DFT results

Within WC, Hf2Mo (space group Cmcm) (+2% uniaxial strain parallel to [010]) is found to have an electronic density of states near the Fermi level (within about 0.2 eV) of 1.184 states/eV per atom.
Zr2TaC2N (space group I4/mmm) was studied in PBEsol+SOC, where its electronic density of states near the Fermi level (within about 0.2 eV) equals 0.291 states/eV per atom.
Within DFT-LDA, TiSn2Se6 (space group C2/m) ((001) biaxial strain, ε = -3%) is found to have an electronic density of states near the Fermi level (within about 0.2 eV) of 0.308 states/eV per atom, a strain energy E_s of 12.83 meV atom⁻¹ and an avg. in-plane stress (+ = tension) of -3.035 GPa.
NbPt (space group Amm2) was studied in OFR2, where its electronic density of states near the Fermi level (within about 0.2 eV) equals 0.994 states/eV per atom.
HfTiPd2Cu2Al2 (space group P-4m2) was studied in vdW-DF-C09, where its electronic density of states near the Fermi level (within about 0.2 eV) equals 0.463 states/eV per atom.
Within HSE06 hybrid DFT, LaPdAs (space group I41md) is found to have an electronic density of states near the Fermi level (within about 0.2 eV) of 0.262 states/eV per atom, a Voigt–Reuss–Hill shear modulus of 37.67 GPa, a modulus of elasticity (Hill average) of 100.5 GPa, an elastic constant C11 of 161.6 GPa, an elastic constant C12 of 61.34 GPa and an elastic constant C13 of 69.06 GPa.
Within r2SCAN+D3(BJ)-ATM, WV3C4 (space group P-6m2) is found to have an electronic density of states near the Fermi level (within about 0.2 eV) of 0.780 states/eV per atom.
Within DFT-LDA, TaRuCo (space group P63/mmc) (at 9 GPa) is found to have an electronic density of states near the Fermi level (within about 0.2 eV) of 0.648 states/eV per atom.
TiSe (space group P63/mmc) (-1% uniaxial strain parallel to [0001]) was studied in PBEsol+D3(BJ), where its electronic density of states near the Fermi level (within about 0.2 eV) equals 0.525 states/eV per atom, its mean Fermi velocity ⟨v_F⟩ equals 2.547 10⁵ m/s, its strain energy E_s equals 1.102 meV atom⁻¹ and its axial stress under uniaxial loading (tensile positive) equals -2.245 GPa.
Ta2HfVN4 (space group P4mm) (lattice fixed to that of Ta2NbVN4) was studied in GGA-PBEsol, where its electronic density of states near the Fermi level (within about 0.2 eV) equals 0.528 states/eV per atom.
Mn3Ge (space group I4/mmm) (+1% biaxial strain in the (100) plane) was studied in GGA-PBEsol (remark: not the ground state), where its electronic density of states near the Fermi level (within about 0.2 eV) equals 0.762 states/eV per atom, its mean Fermi velocity ⟨v_F⟩ equals 2.561 10⁵ m/s, its spin polarization near the Fermi level equals -9.27 %, its largest single-site spin moment (m_max) equals 1.795 Bohr magnetons, its strain energy E_s equals 1.813 meV atom⁻¹ and its avg. in-plane stress (+ = tension) equals 2.316 GPa. Measurements on unstrained Mn3Ge (D0_22, I4/mmm) find an ordered moment of 3.4 μB (for Mn, 298 K, composition Mn3.4Ge, site I).
Within r2SCAN+SOC, Hf2TiC3 (space group I4/mmm) (lattice fixed to that of Hf2ZrC3) is found to have an electronic density of states near the Fermi level (within about 0.2 eV) of 0.128 states/eV per atom.
Within r2SCAN meta-GGA, CdZrZn2 (space group P4/mmm) is found to have an electronic density of states near the Fermi level (within about 0.2 eV) of 0.417 states/eV per atom, a mean Fermi velocity ⟨v_F⟩ of 6.679 10⁵ m/s, a directionally averaged bare plasma frequency of 5.593 eV, an intraband plasma frequency ω_p (E ∥ ab) of 5.652 eV, a Drude plasma frequency for light polarized along c of 5.475 eV and a direction-averaged ρλ of 11.82 10⁻¹⁶ Ω m².
V5Pt (space group C2/m) (lattice fixed to that of Ta5Pt) was studied in GGA-PBEsol, where its electronic density of states near the Fermi level (within about 0.2 eV) equals 1.144 states/eV per atom.
Lu2InSe (space group R-3m) was studied in r2SCAN+SOC, where its electronic density of states near the Fermi level (within about 0.2 eV) equals 0.415 states/eV per atom and its mean Fermi velocity ⟨v_F⟩ equals 5.516 10⁵ m/s.
Within HISS, Ag2CoAl3 (space group P4/mmm) is found to have an electronic density of states near the Fermi level (within about 0.2 eV) of 0.122 states/eV per atom, a spin polarization near the Fermi level of -3.01 % and a largest single-site spin moment (m_max) of 1.363 Bohr magnetons.
Sr2Cu2In (space group Immm) was studied in r2SCAN meta-GGA, where its electronic density of states near the Fermi level (within about 0.2 eV) equals 0.490 states/eV per atom, its Voigt–Reuss–Hill shear modulus equals 20.57 GPa, its modulus of elasticity (Hill average) equals 53.06 GPa, its Poisson's ratio (Hill) equals 0.289, its longitudinal sound speed in the polycrystalline material equals 3.577 km/s and its transverse elastic wave velocity in the polycrystal equals 1.947 km/s.
full-Heusler ScCo2Sn (+3% (001) biaxial strain, out-of-plane dimension fixed) was studied in DFT-LDA, where its electronic density of states near the Fermi level (within about 0.2 eV) equals 0.495 states/eV per atom, its mean Fermi velocity ⟨v_F⟩ equals 3.467 10⁵ m/s, its spin polarization near the Fermi level equals 58.86 % and its largest single-site spin moment (m_max) equals 0.618 Bohr magnetons. Experimentally, unstrained ScCo2Sn (Fm-3m) has an ordered moment of 0.55 μB (for Co, magnetization at 5 K).
Within r2SCAN+SOC, MoPtCu (space group P-6m2) is found to have an electronic density of states near the Fermi level (within about 0.2 eV) of 0.420 states/eV per atom and a mean Fermi velocity ⟨v_F⟩ of 5.034 10⁵ m/s.
Hf4RhZn (space group P4/mmm) ((001) biaxial strain, ε = +1%) was studied in optB88-vdW, where its electronic density of states near the Fermi level (within about 0.2 eV) equals 0.608 states/eV per atom.
ScZn2 (space group P-62m) was studied in r2SCAN+SOC, where its electronic density of states near the Fermi level (within about 0.2 eV) equals 0.428 states/eV per atom.
Within rev-vdW-DF2, HfPdZn2 (space group P4/mmm) is found to have an electronic density of states near the Fermi level (within about 0.2 eV) of 0.582 states/eV per atom and a mean Fermi velocity ⟨v_F⟩ of 5.435 10⁵ m/s.
SrPb2Bi (space group P4/mmm) was studied in r2SCAN meta-GGA, where its electronic density of states near the Fermi level (within about 0.2 eV) equals 0.567 states/eV per atom.
W5Mo4 (space group I4/mmm) (-3% (100) biaxial strain, out-of-plane dimension fixed) was studied in HSE06 hybrid DFT, where its electronic density of states near the Fermi level (within about 0.2 eV) equals 0.377 states/eV per atom, its strain energy E_s equals 71.47 meV atom⁻¹ and its avg. in-plane stress (+ = tension) equals -25.99 GPa.
CaZn2SnSi (space group I-4m2) was studied in HSE06 hybrid DFT, where its electronic density of states near the Fermi level (within about 0.2 eV) equals 0.113 states/eV per atom.
NbTaC (space group P21/m) was studied in vdW-DF2, where its electronic density of states near the Fermi level (within about 0.2 eV) equals 0.307 states/eV per atom.
Within HSE06 hybrid DFT, HfNb2TaN4 (space group P3m1) (lattice fixed to that of HfNb2VN4) is found to have an electronic density of states near the Fermi level (within about 0.2 eV) of 0.142 states/eV per atom.
Within mBEEF, LaCuO3 (space group R-3c) (+2.4% uniaxial strain along [0001]) is found to have an electronic density of states near the Fermi level (within about 0.2 eV) of 0.262 states/eV per atom, a strain energy E_s of 2.784 meV atom⁻¹ and an axial stress under uniaxial loading (tensile positive) of 4.344 GPa.
Within AM05, Ta2GaC MAX phase (space group P63/mmc) (+2.4% biaxial strain in the (0001) plane) is found to have an electronic density of states near the Fermi level (within about 0.2 eV) of 0.406 states/eV per atom, a strain energy E_s of 15.09 meV atom⁻¹ and an avg. in-plane stress (+ = tension) of 7.134 GPa.
MnRuAl (space group P4/nmm) was studied in optB88-vdW+SOC, where its electronic density of states near the Fermi level (within about 0.2 eV) equals 1.077 states/eV per atom.
TaF2Cl2 (space group P2/c) (at 4.5 GPa) was studied in r2SCAN meta-GGA, where its electronic density of states near the Fermi level (within about 0.2 eV) equals 0.350 states/eV per atom.
Within r2SCAN meta-GGA, Hf4PtPd (space group P4/mmm) (+1.2% uniaxial strain parallel to [001]) is found to have an electronic density of states near the Fermi level (within about 0.2 eV) of 0.554 states/eV per atom, a strain energy E_s of 0.762 meV atom⁻¹ and an axial stress under uniaxial loading (tensile positive) of 1.036 GPa.